DFT results

crystal  symmetry  system  observed  functional  result
diamond (carbon)  -  -1.2% uniaxial strain along [111]  unstrained C (Fd-3m): volume = 5.67 Å³/atom (303 K, diffraction)  r²SCAN+D4  mean atomic volume 5.6 Å³ per atom
ZnRh$_{2}$  No. 227  -  -  PET-OMat-S (machine-learned potential)  lowest optical-branch frequency at the BZ center (negative for an imaginary mode) -109.4 cm^-1
BaPb$_{2}$O$_{3}$  No. 15  -  -  GGA-PBEsol  total (electronic + ionic) dielectric constant 17.5
NaLiSe  No. 131  -  -  GGA-PBEsol  mean atomic volume 22.3 Å³ per atom
hexagonal boron nitride  -  +0.5% uniaxial strain along [11-20]  unstrained BN (hexagonal, P63/mmc): band gap = 6.4 eV (approximate)  HSE  calculated band gap 5.47 eV
HfSi$_{2}$GeO$_{8}$  No. 35  at 4.5 GPa  -  HSE  calculated minimum direct energy gap 4.763 eV
V$_{3}$Au  No. 65  -  -  MS2  electronic density of states near the Fermi level (within about 0.2 eV) 1.095 states/eV per atom; average Fermi velocity 2.562 10⁵ m/s
AlPO$_{2}$S$_{2}$  No. 1  -  -  HSE  calculated band gap 4.66 eV